Simulation summary

According to DFT (LDA), Nb2InC MAX phase (P63/mmc) has a DOS within ~0.2 eV of E_F of 0.446 states/eV per atom. At the optB88-vdW level, LaCu2 (P6/mmm, No. 191) (pressurized to 7.5 GPa) shows a DOS within ~0.2 eV of E_F of 0.599 states/eV per atom and an average Fermi velocity of 5.415 10⁵ m/s. At the DFT (PBEsol) level, TiTaCu2 (Fm-3m, No. 225) shows a DOS within ~0.2 eV of E_F of 1.153 states/eV per atom, an average Fermi velocity of 2.077 10⁵ m/s, a G_VRH of 28.60 GPa, a Hill Young's modulus E_H of 81.38 GPa, a single-crystal elastic constant C11 of 187.7 GPa and a single-crystal elastic constant C12 of 170.1 GPa. According to LDA+SOC, AuAg2In (P-3m1, No. 164) (remark: doubtful) has a DOS within ~0.2 eV of E_F of 0.338 states/eV per atom and an average Fermi velocity of 8.789 10⁵ m/s. At the DFT (LDA) level, AuCu3-type YIn3 (Pm-3m, No. 221) ((001) biaxial strain, ε = -1.5%) shows a DOS within ~0.2 eV of E_F of 0.436 states/eV per atom, a strain energy of 5.066 meV atom⁻¹ and a mean in-plane stress (negative in compression) of -2.280 GPa. According to DFT (PBEsol), PtCd (P4/mmm, No. 123) has a DOS within ~0.2 eV of E_F of 0.272 states/eV per atom, an average Fermi velocity of 10.55 10⁵ m/s, a G_VRH of 57.28 GPa, a Hill Young's modulus E_H of 154.5 GPa, a single-crystal elastic constant C11 of 252.6 GPa and a single-crystal elastic constant C12 of 102.6 GPa. At the revPBE level, Nb3Sb (Pm-3n, No. 223) (remark: doubtful) shows a DOS within ~0.2 eV of E_F of 0.499 states/eV per atom. According to DFT (PBEsol), C15 ZrMo2 has a DOS within ~0.2 eV of E_F of 0.545 states/eV per atom, a direction-averaged ω_p of 5.109 eV and a ρ_0λ averaged over transport directions of 11.50 10⁻¹⁶ Ω m². At the DFT (PBEsol) level, Ti2VCN2 (P3m1, No. 156) shows a DOS within ~0.2 eV of E_F of 0.442 states/eV per atom, a G_VRH of 208.1 GPa, a Hill Young's modulus E_H of 508.2 GPa, a single-crystal elastic constant C11 of 570.9 GPa, a single-crystal elastic constant C12 of 151.8 GPa and a single-crystal elastic constant C13 of 185.8 GPa. At the DFT (PBE) level, NbCo2Cu (P4/mmm) shows a DOS within ~0.2 eV of E_F of 0.672 states/eV per atom and an average Fermi velocity of 1.747 10⁵ m/s. According to LDA (VWN)+SOC, fluorite-type LuH2 (Fm-3m, No. 225) ((001) biaxial strain, ε = +1.5%) has a DOS within ~0.2 eV of E_F of 0.201 states/eV per atom and an average Fermi velocity of 6.942 10⁵ m/s. According to DFT (r2SCAN), rock-salt SnAs (Fm-3m) (-1% uniaxial strain along [001]) has a DOS within ~0.2 eV of E_F of 0.302 states/eV per atom, an average Fermi velocity of 15.28 10⁵ m/s, a direction-averaged ω_p of 8.827 eV, a free-carrier plasma energy in the ab plane of 8.739 eV, a c-axis Drude plasma frequency of 9.001 eV and a ρ_0λ averaged over transport directions of 9.628 10⁻¹⁶ Ω m². At the DFT (PBE) level, WMo2 (P-3m1, No. 164) shows a DOS within ~0.2 eV of E_F of 0.554 states/eV per atom and an average Fermi velocity of 7.622 10⁵ m/s. At the DFT (LDA) level, WC-type HfS (P-6m2) shows a DOS within ~0.2 eV of E_F of 0.074 states/eV per atom. At the r²SCAN+SOC level, Ti2RuAl (P3m1, No. 156) shows a DOS within ~0.2 eV of E_F of 0.786 states/eV per atom and an average Fermi velocity of 2.843 10⁵ m/s. According to WC, TiWPtCu (P4mm, No. 99) has a DOS within ~0.2 eV of E_F of 1.010 states/eV per atom and an average Fermi velocity of 2.153 10⁵ m/s. At the PW91 level, CuAl (P6_3/mmc, No. 194) shows a DOS within ~0.2 eV of E_F of 0.325 states/eV per atom and an average Fermi velocity of 7.493 10⁵ m/s. At the LAK level, B2 AlIr (remark: doubtful) shows a DOS within ~0.2 eV of E_F of 0.200 states/eV per atom and an average Fermi velocity of 3.619 10⁵ m/s. At the DFT (r2SCAN) level, AgIn3 (P-3m1, No. 164) shows a DOS within ~0.2 eV of E_F of 0.430 states/eV per atom and an average Fermi velocity of 10.92 10⁵ m/s. According to DFT (PBE), CaF2-type PtGa2 (in the PtAl2 lattice) has a DOS within ~0.2 eV of E_F of 0.383 states/eV per atom and an average Fermi velocity of 10.52 10⁵ m/s. According to DFT (PBE), rock-salt HfN (Fm-3m, No. 225) has a DOS within ~0.2 eV of E_F of 0.310 states/eV per atom, an average Fermi velocity of 10.70 10⁵ m/s, a direction-averaged ω_p of 9.121 eV and a ρ_0λ averaged over transport directions of 6.631 10⁻¹⁶ Ω m². Experimentally, HfN (Fm-3m) has a plasma energy of 7.3 eV (film, 295 K, Drude-Lorentz fit to published optical spectra). According to WC, Ru (pressurized to 3 GPa) has a DOS within ~0.2 eV of E_F of 0.756 states/eV per atom and an average Fermi velocity of 7.091 10⁵ m/s. At the revPBE level, HfSiC2 (P-4m2, No. 115) (in the GeSiC2 lattice) shows a DOS within ~0.2 eV of E_F of 0.076 states/eV per atom. At the DFT (r2SCAN) level, TiAgAl2 (I-4m2, No. 119) shows a DOS within ~0.2 eV of E_F of 0.724 states/eV per atom, an average Fermi velocity of 4.126 10⁵ m/s, a direction-averaged ω_p of 4.848 eV, a free-carrier plasma energy in the ab plane of 4.388 eV, a c-axis Drude plasma frequency of 5.657 eV and a ρ_0λ averaged over transport directions of 9.586 10⁻¹⁶ Ω m². According to DFT (PBEsol), W5Ti3 (R32, No. 155) has a DOS within ~0.2 eV of E_F of 1.096 states/eV per atom, a G_VRH of 48.03 GPa, a Hill Young's modulus E_H of 134.8 GPa, a single-crystal elastic constant C11 of 291.2 GPa, a single-crystal elastic constant C12 of 199.5 GPa and a single-crystal elastic constant C13 of 207.4 GPa. According to DFT (PBEsol), TiVB2 (P4/mmm, No. 123) has a DOS within ~0.2 eV of E_F of 0.380 states/eV per atom, an average Fermi velocity of 5.873 10⁵ m/s, a G_VRH of 122.1 GPa, a Hill Young's modulus E_H of 307.8 GPa, a single-crystal elastic constant C11 of 363.8 GPa and a single-crystal elastic constant C12 of 207.2 GPa. At the DFT (r2SCAN) level, hcp Mg (P63/mmc) shows a DOS within ~0.2 eV of E_F of 0.388 states/eV per atom, a direction-averaged ω_p of 7.383 eV, a free-carrier plasma energy in the ab plane of 7.158 eV, a c-axis Drude plasma frequency of 7.814 eV, a ρ_0λ averaged over transport directions of 10.49 10⁻¹⁶ Ω m² and an in-plane ρλ product of 11.02 10⁻¹⁶ Ω m². At the DFT (PBE) level, fluorite-type LaH2 (Fm-3m) shows a DOS within ~0.2 eV of E_F of 0.313 states/eV per atom and an average Fermi velocity of 5.194 10⁵ m/s. At the DFT (r2SCAN) level, Ru2RhPt (I4/mmm, No. 139) shows a DOS within ~0.2 eV of E_F of 1.182 states/eV per atom, an average Fermi velocity of 5.067 10⁵ m/s, a G_VRH of 183.2 GPa, a Hill Young's modulus E_H of 458.8 GPa, a single-crystal elastic constant C11 of 504.9 GPa and a single-crystal elastic constant C12 of 209.6 GPa. According to DFT (PBEsol), A15 Mo3Al (Pm-3n, No. 223) (in the Mo3Ga lattice) has a DOS within ~0.2 eV of E_F of 0.418 states/eV per atom. At the DFT (PBEsol) level, Ru3Pt (P-6m2, No. 187) (in the Ru3Cu lattice) shows a DOS within ~0.2 eV of E_F of 0.751 states/eV per atom, an average Fermi velocity of 5.298 10⁵ m/s, a direction-averaged ω_p of 7.138 eV, a free-carrier plasma energy in the ab plane of 7.836 eV, a c-axis Drude plasma frequency of 5.481 eV and a ρ_0λ averaged over transport directions of 6.073 10⁻¹⁶ Ω m². At the DFT (PBE) level, AgMo (Cmme, No. 67) shows a DOS within ~0.2 eV of E_F of 0.603 states/eV per atom and an average Fermi velocity of 5.601 10⁵ m/s.